DFT results

* C(111) slab (Fd-3m, #227), 10.3 Å film, hydrogen-capped: r2SCAN EA 0.44 eV
* CdHgS2, slab model of the (11-20) surface, about 8 Å thick ({110} on the underlying cubic axes): PBE EA 4.69 eV
* Al2TeSe (R3m, #160), nanosheet, 3 layers: PBE+SOC (remark: doubtful) EA 3.67 eV
* BaSrF2I2(11-20) slab (R-3m, #166), 6.4 Å film: PBEsol EA 2.29 eV
* GeSiO4(001) slab (P2/c, #13), 4.7 Å film: PBE EA 4.26 eV
* HfPtSSe3 (Pm, #6), nanosheet, 2 layers: LDA (remark: doubtful) EA 5.02 eV
* Rb3Bi, slab model of the (0001) surface, about 12 Å thick, with Na for the outermost Rb: WC EA 3.01 eV
* TlBiSeTe(11-20) slab (R3m, #160), 4.3 Å film: LDA EA 3.85 eV
* rhombohedral GeSe (R3m), sheet, 1 layer: vdW-DF-C09 (remark: doubtful) EA 3.65 eV; vs expt.: GeSe (Pnma): electron affinity = 4.27 eV (ionisation energy less the band gap)
* Sc2InAlN4(11-20) slab (R-3m, #166), 6.3 Å film: PBEsol EA 3.49 eV
* α-quartz GeO2 (P3121), (0001) surface, 13.4 Å film: PBE+D3(BJ) EA 5.13 eV
* MgZnO2(11-20) slab (P3m1, #156), 4.9 Å film: PBE EA 2.98 eV